Calculated properties

With DFT (r2SCAN), we obtain for the (001) surface plane of Na₂Zn₂O₃ (sodium zinc oxide) [P2₁/c] an E_surf of 0.79 J/m².
With DFT (r2SCAN), we obtain for Sc₃AuO (scandium gold oxide) [I4/mcm] a heat of formation of -1.79 eV per atom.
Calculations on Cs2MgSnTe4 [I-42m] with hybrid DFT (HSE06) yield a computed smallest direct gap of 2.22 eV.
Calculations on the (11-2) surface plane of Cu₂CdGeTeS₃ [Cm] with DFT (r2SCAN) yield an E_surf of 0.45 J/m².
With r2SCAN+rVV10, we obtain for the (131) surface of TaNbB [Cmcm] a work function φ of 3.79 eV.
With r2SCAN with the gap of HSE06, with independent particles, we obtain for ordered Ga₀.₂₅Al₀.₇₅As [P-43m] a maximum principal long-wavelength index of refraction of 2.92 and an oscillator energy in the single-oscillator model of refractive index dispersion of 4.9 eV.
With DFT (r2SCAN), we obtain for the (211) surface plane of NiMnFeO₄ (nickel manganese iron oxide) [Imma] an E_surf of 1.44 J/m².
With hybrid DFT (HSE06), we obtain for Sr₂Zn₃O₅ (strontium zinc oxide) [Amm2] (carriers: both) a HSE06 conduction-band effective mass in the light-mass direction of 0.32 m_e, an effective mass m* of electrons along the axis of largest mass from the HSE06 hybrid functional of 0.40 m_e, an assured HSE06 electron DOS effective mass of 0.35 m_e, a HSE06 Fermi surface complexity factor for electrons of 1, an assured electron Fermi-surface complexity factor Nv*K* at the HSE06 level of 1 and a minimum vertical separation between the two lowest conduction bands near the CBM (HSE06) of 2.72 eV.
With hybrid DFT (HSE06), we obtain for ZnTe (zinc telluride) [F-43m] (temperature: 300) a phonon thermal conductivity along c at room temperature from Boltzmann transport calculations with the HSE06 hybrid functional of 17.32 W m-1 K-1. Measurements on ZnTe (F-43m) find a thermal conductivity of 0.18 W/(cm K) (cubic, 300 K).
With DFT (r2SCAN), we obtain for Ti₄BN₃ [Cmcm] a heat of formation of -1.68 eV per atom.
Calculations on Gd₄Te₇ (gadolinium telluride) [P2] (temperature: 300) with Boltzmann equation in r2SCAN+rVV10 yield a mean ratio of phonon line width to phonon frequency at room temperature (DFT-BTE, r2SCAN) of 1.40 % and a fraction of the phonon thermal conductivity carried by interband tunneling at room temperature (r2SCAN BTE) of 9.00 %.
Calculations on the (131) surface plane of Ti₆C₃O₂ [C2/m] with DFT (r2SCAN) yield a work function φ of 3.15 eV.
Calculations on SbCl₄F [I-4] with hybrid DFT (HSE06) yield a smallest HSE06 direct gap between the first and second conduction bands near the band edge (up to 5 eV) of 1.00 eV and a limited density-of-states mass md for electrons with the HSE06 hybrid functional of 0.704 m_e.
Calculations on LaCoPO [P4/nmm] with DFT (r2SCAN) yield a shear modulus of elasticity of 58 GPa and an E of 148 GPa.
With r2SCAN's bands fitted to HSE06's (with spin-orbit coupling), we obtain for orthorhombic LiGaSe₂ a bandgap of the input band structure (HSE06 with SOC) of 3.08 eV.
With DFT (r2SCAN), we obtain for Ca₃RhN₃ (calcium rhodium nitride) [P6₃/m] a magnetic moment of 0.00 μB/atom.
Calculations on KScW₂O₈ (potassium scandium tungsten oxide) [C2/m] with hybrid DFT (HSE06) yield a magnetic moment of 0.00 μB/atom.
Calculations on Rb₂TiO₃ (rubidium titanium oxide) [Cmce] with hybrid DFT (HSE06) yield a heat of formation of -2.47 eV per atom.
Calculations on paralaurionite (Pb(OH)Cl) with r2SCAN+rVV10 yield a shear modulus of elasticity of 15 GPa and an E of 39 GPa.
With DFT (r2SCAN), we obtain for Hf₃SnC (hafnium tin carbide) [Cmcm] a heat of formation of -0.72 eV per atom.
With r2SCAN+rVV10, we obtain for the Sr-Ir-Sn compound Sr₂Ir₂Sn [Immm] a magnetic moment of 0.00 μB/atom.
Calculations on Ho₂CdS₄ spinel with r2SCAN+rVV10 yield a heat of formation of -1.96 eV per atom.
With hybrid DFT (HSE06), we obtain for BiCuP₂Se₆ [P-31c] a computed smallest direct gap of 1.75 eV. Experiment gives it a band gap of 1.2 eV (powder, 295 K, diffuse reflectance).
Calculations on the (10-10) surface plane of In-Pb compound In₆Pb [R-3] with DFT (r2SCAN) yield an E_surf of 0.32 J/m².
Calculations on Sc4BSe3 [R-3m] (spin-orbit: if heavy) with isotropic Eliashberg theory in r2SCAN yield a superconducting critical temperature Tc from the isotropic Eliashberg equations of 0.0 K.
With DFT (r2SCAN), we obtain for Y3As2Se [Immm] a mean atomic volume of 24.4 Å^3/atom.
Calculations on BaZr₅O₁₁ (barium zirconium oxide) [P2₁/c] with r2SCANh yield a heat of formation of -3.64 eV per atom.
With an optimally tuned hybrid (PBE-based, with a spin-orbit correction), we obtain for SrGeTeO6 [P312] a computed Eg,dir − Eg,fund (OT hybrid functional) of 0.17 eV.
Calculations on AgIn₂AsTe₂ [Cc] with r2SCAN+rVV10 yield a mean atomic volume of 31.7 Å^3/atom.
With DFT (r2SCAN), we obtain for CuZn2F5 [Cmcm] a mean atomic volume of 12.1 Å^3/atom.
With DFT (r2SCAN), we obtain for V6O11 [P-1] a highest magnetic moment on any atom of 1.26 Bohr magnetons, a μ0M of 0.55 T, a magnitude of the spin polarization at the Fermi level of 100 % and an E(lowest non-FM order) − E(FM) of 13 meV per magnetic atom.
With r2SCANh, we obtain for MgCdSi₂P₄ [I-4] a magnetic moment of 0.00 μB/atom.